Computed values

Calculations on N substituting for C (site 5 of 6) in ZrNb3Si2C6 [P3m1] (16.7% N) with DFT (r2SCAN) yield a lattice parameter a of 3.290 Å, a c-axis length of 16.70 Å, a mean shortest interatomic distance from the doping site of 1.782 Å and a change in average atomic volume of -1.764 %. With DFT (PBEsol), we obtain for the (11-20) surface of GaAlNAs [P3m1] (3.6 Å film) a conduction band minimum below the vacuum level of 3.37 eV. Calculations on CoNiSi4 [P4/mmm] with BLYP (remark: doubtful: it includes the strain energy of another functional's geometry) yield an enthalpy of formation of -0.15 eV atom⁻¹. Calculations on a (010)-oriented surface of Cs-Rb compound Cs₂Rb [Fmmm, #69] (11.3 Å film) with DFT (PBE) yield a WF of 2.09 eV. Calculations on a (010)-oriented surface of Co-Ag-Al compound Co₂Ag₂Al₃ [Cm, #8] (4.3 Å film) with PW91 yield a WF of 3.88 eV. Calculations on indium gallium aluminum oxide (In₂GaAlO₆) [P6̄m2, #187] with MACE-MPA-0 (machine-learned potential) yield an elastic modulus C44 of 99.54 GPa. With DFT (PBEsol), we obtain for a Cd_Ag center in AgNO₃ [R3c, #161] (25% Cd) (remark: doubtful) a M_tot per cell of 0.184 μ_B and a largest on-site spin moment of 0.036 μ_B. With DFT (r2SCAN), we obtain for TiPtSe₂Te₂ [Cm, #8] (remark: doubtful: it includes the strain energy of another functional's geometry) an enthalpy of formation of -0.75 eV atom⁻¹. Calculations on a sheet of ZrBr [R-3m] (2 layers) with PBE+D3(BJ) (remark: doubtful) yield a density of states within about 0.2 eV of the Fermi energy of 0.199 states/eV per atom. Calculations on Sc4Pd3PtSb4 [P-43m] with DFT (PBE) (remark: doubtful: it includes the strain energy of another functional's geometry) yield an enthalpy of formation of -1.02 eV atom⁻¹. With DFT (PBEsol), we obtain for wurtzite GeC [P6₃mc, #186] a highest Γ-point phonon frequency of the simulation cell of 754.2 cm^-1. Calculations on As substituting for S (site 3 of 3) in Hf2S3Se [P3m1] (1 in 12) with PBE+D3(BJ) yield a substitution energy E_sub of 2.67 eV. With DFT (PBEsol), we obtain for yttrium manganese germanide (YMn₆Ge₆) [P6/mmm, #191] (remark: doubtful: it includes the strain energy of another functional's geometry) an enthalpy of formation of -0.36 eV atom⁻¹. Calculations on the (100) surface of BaS2 [Cmmm] (4.3 Å film) with PBEsol+D3 yield a conduction band minimum below the vacuum level of 2.29 eV. Calculations on the (001) surface of orthorhombic MnP [Pnma] (5.8 Å film) with DFT (PBE) yield a density of states within about 0.2 eV of the Fermi energy of 0.824 states/eV per atom, a DOS spin polarization near EF of -37.17 % and a largest on-site spin moment of 2.287 μ_B. With DFT (LDA), we obtain for the (101) surface of α-cristobalite-like CO2 [P41212] (9.9 Å film) a conduction band minimum below the vacuum level of 5.08 eV. Calculations on a neutral N vacancy (next to 6 Ti) in Ti2InN3 [P-3m1] (24-atom cell) with DFT (PBEsol) (remark: doubtful) yield a density of states within about 0.4 eV of the Fermi energy of 0.354 states/eV per atom. Calculations on a (100)-oriented surface of cadmium tin oxide (CdSnO₃) [C2/m, #12] (17.4 Å film) with DFT (r2SCAN) yield a calculated minimum direct band gap of 1.129 eV. Experiment gives bulk CdSnO3 (Pnma) a band gap of 3.0 eV (powder). With DFT (PBE), we obtain for barium strontium titanium oxide (BaSrTi₂O₆) [R3m, #160] a static dielectric constant ε0 of 61.9. In experiments on Ba0.5Sr0.5TiO3 (alloy, Pm-3m), the static permittivity is 1164 (dielectric measurement at 1 kHz). Calculations on a 2D form of ordered Al₀.₂₅In₀.₇₅Se [P1, #1] (4 layers) with r²SCAN+D3(BJ) yield an energy of cleavage of 0.38 J m⁻². With DFT (PBE), we obtain for a Be_Al center (site 2 of 2) in ordered Ga₀.₅Al₀.₅As [R3m, #160] (1 in 8) a lattice parameter a of 4.039 Å, a c-axis length of 39.70 Å, a doped-site bond distance d_avg, averaged over the 4 nearest neighbours of 2.318 Å and a change in average atomic volume of -1.756 %. With DFT (PBE), we obtain for the (11-20) surface of Al2GaP2As [P3m1] (7.9 Å film) an ionization potential of 5.46 eV. Calculations on a Vac_Ag⁰ center in silver oxide (AgO) [P4₂/mmc, #131] (32-atom cell, O-rich) with DFT (r2SCAN) (remark: doubtful: it includes the strain energy of another functional's geometry) yield an E_form of 1.12 eV. Calculations on the (010) surface of AgTlTe [Pnma] (4.9 Å film) with HSE06@PBE (remark: doubtful: the cells may differ in a second way, such as a distortion that only some of them made, so their differences needn't come from the stated change) yield a conduction band minimum below the vacuum level of 3.06 eV. With DFT (PBE), we obtain for a (100)-oriented surface of barium zirconium oxide (BaZrO₃) [I4/mcm, #140] (9.0 Å film) a conduction band minimum below the vacuum level of 2.22 eV. With PET-OMAD-S (machine-learned potential), we obtain for a 2D form of Bi₆Te₆Se₂S (remark: doubtful: the cell and its end members may not have kept one structure) an E_mix (reference: Bi₂Te₂Se and Bi₂Te₂S sheets of the same type) of 1.932 meV/atom. Calculations on ordered Ta₀.₅Nb₀.₅N(100) surface [Amm2, #38] (4.4 Å film) with DFT (PBE) yield a surface energy of 3.02 J m⁻². Calculations on HfOS(001) surface [P2₁3, #198] (5.7 Å film) with DFT (PBEsol) (remark: doubtful) yield a minimum interatomic distance of 1.913 Å. With DFT (PBE), we obtain for ordered Ga₀.₅Al₀.₅Sb(112̄0) surface [R3m, #160] (8.8 Å film) a mean NN distance of 2.682 Å, an extent of the slab's atomic coordinates along the surface normal of 7.219 Å and a minimum interatomic distance of 2.668 Å. Calculations on a (100)-oriented surface of indium aluminum nitride (In₂AlN₃) [Cmc2₁, #36] (5.1 Å film) with DFT (PBE) yield an ionization potential of 4.77 eV. With DFT (LDA), we obtain for ordered Sc₀.₅In₀.₅N(110) surface [P4/mmm, #123] (9.0 Å film) a conduction band minimum below the vacuum level of 3.91 eV. With hybrid DFT (HSE06), we obtain for a (001)-oriented surface of calcium magnesium silicide (CaMgSi) [Pnma, #62] (16.5 Å film) (remark: doubtful: the step to a band edge, which was taken from another method's bands, may not hold here) a calculated minimum direct band gap of 0.580 eV. When bulk CaMgSi (Pnma) is measured, the band gap is 0.26 eV (photoemission).